Q: What does PET-OMat-S (machine-learned potential) give for Pb$_2$MgS$_3$ [P$\bar{3}$m1, No. 164]?
A: The mean atomic volume is 24 A^3/atom.

Q: What does HISS+SOC give for ZrVSn [P4/nmm, No. 129]?
A: The mean atomic volume is 19 A^3/atom.

Q: What does HSE give for NiWO$_4$ [P2/c, No. 13] ((001) biaxial strain, ε = +1%) (remark: not the ground state)?
A: The longest W–neighbour distance in the first coordination sphere is 2.127 Å and the strain along the (001) plane normal is -0.699 %.

Q: What does r²SCAN-L give for NbZrCN [Pmm2, No. 25]?
A: The electronic density of states near the Fermi level (within about 0.2 eV) is 0.243 states/eV per atom.

Task: estimate the TPSS result for Pb$_3$SeTe$_2$ [Immm, No. 71] (remark: doubtful: it includes the strain energy of another functional's geometry).
Answer: formation energy from the elements -0.5 eV atom⁻¹

Task: estimate the HSE06+D3(BJ) result for Ga7AlS8 [P3m1] (+1% uniaxial strain along [11-20]).
Answer: computed min. direct gap 2.682 eV, E$_{strain}$ 0.737 meV per atom and uniaxial normal stress (compression negative) 1.127 GPa

Q: What does HSE give for NbCu [P4/mmm]?
A: The K$_0$ is 166 GPa.

Task: estimate the r²SCAN result for Ga6P2As3Sb [P-4m2] (on the lattice of In6P2As3Sb).
Answer: average distance from each atom to its closest neighbor 2.630 Å and mean distance between the gallium site and the 4 closest atoms 2.649 Å

Q: What does SevenNet-l3i5 (machine-learned potential) give for CsK$_2$Br$_3$ [P$\bar{3}$m1, No. 164]?
A: The formation energy from the elements is -1.9 eV atom⁻¹.

Q: What does OFR2 give for CaAu2Sn2 [I4/mmm]?
A: The electronic density of states near the Fermi level (within about 0.2 eV) is 0.331 states/eV per atom.

Experimentally, unstrained Ga2Se2Te (I41md) has a volume of 28.26 Å³/atom (diffraction).
Task: estimate the AM05 result for Ga$_2$Se$_2$Te [I4$_1$md, No. 109] (+0.5% axial strain in the [001] direction).
Answer: mean atomic volume 29 A^3/atom

Q: What does HSEsol give for ordered Mg$_{0.5}$Hg$_{0.5}$Se$_{0.75}$Te$_{0.25}$ [P3m1, No. 156] ((0001) biaxial strain, ε = +2%)?
A: The computed min. direct gap is 0.774 eV, the E$_{strain}$ is 5.972 meV per atom and the mean in-plane stress σ$_∥$ (positive = tensile) is 1.640 GPa.

Task: estimate the r²SCAN result for BaAgI$_3$ [C2/m, No. 12].
Answer: average distance from I to the nearest atom 2.851 Å

Q: What does PET-MAD-S 1.6 (machine-learned potential) give for Ca$_2$BiI [R$\bar{3}$m, No. 166]?
A: The mean atomic volume is 36 A^3/atom.

Q: What does r²SCAN-L give for ordered Zr$_{0.5}$Ti$_{0.5}$C [P$\bar{3}$m1, No. 164]?
A: The computed E$_{gap}$ is 0.0 eV.

Task: estimate the HISS result for Hf$_3$TaPd$_2$Sb$_6$ [Fmm2, No. 42].
Answer: computed E$_{gap}$ 0.0 eV

Task: estimate the r²SCAN result for SrPtGa$_2$Si [I4mm, No. 107] (with the lattice vectors of SrPtAl$_2$Si).
Answer: bulk resistivity at room temperature 18 μΩ cm

Task: estimate the GGA-PBEsol result for SrZnGa$_4$ [P6/mmm, No. 191].
Answer: mean atomic volume 20 A^3/atom

Q: What does WC give for Mn$_3$CrRu$_4$ [Im$\bar{3}$m, No. 229]?
A: The electronic density of states near the Fermi level (within about 0.2 eV) is 0.821 states/eV per atom, the spin polarization near E$_F$ is 28.72 % and the highest spin magnetic moment among all atomic sites is 2.946 Bohr magnetons.

Task: estimate the optB86b-vdW+SOC result for Fe$_3$PdC [Pm$\bar{3}$m, No. 221].
Answer: magnetic moment 1.4 Bohr magnetons per atom

Q: What does HSE give for Sc$_2$TiZn [P4/mmm, No. 123]?
A: The electronic density of states near the Fermi level (within about 0.2 eV) is 0.554 states/eV per atom, the mean Fermi speed is 3.275 10⁵ m/s, the G$_{VRH}$ is 55.20 GPa, the E$_{Hill}$ is 134.3 GPa, the c$_{11}$ is 142.9 GPa and the c$_{12}$ is 29.20 GPa.

Q: What does PET-OMat-S (machine-learned potential) give for La3YBi4 [Cmmm]?
A: The lowest zone-centre optic mode frequency (negative when imaginary) is 43.23 1/cm.

As measured, unstrained Sr3Ti2O7 (I4/mmm) has an electronic permittivity of 4.7 (powder, infrared reflectivity fit).
Q: What does r²SCAN give for Ruddlesden–Popper Sr$_3$Ti$_2$O$_7$ [I4/mmm, No. 139] (sheared by +1.5% between the [100] and [001] axes)?
A: The lowest zone-centre optic mode frequency (negative when imaginary) is 85.75 1/cm, the orientationally averaged electronic relative permittivity ε$_r$,∞ is 4.904 and the orientationally averaged refractive index in the long-wavelength limit is 2.214.

Task: estimate the PET-OMat-S (machine-learned potential) result for Ni$_5$InP [P4/mmm, No. 123].
Answer: c$_{44}$ 69.26 GPa, Hill-averaged Poisson ratio 0.321, longitudinal acoustic velocity (polycrystalline average) 5.635 km/s, transverse acoustic velocity v$_T$ in polycrystalline form 2.894 km/s and Debye characteristic temperature from elastic data 416.3 K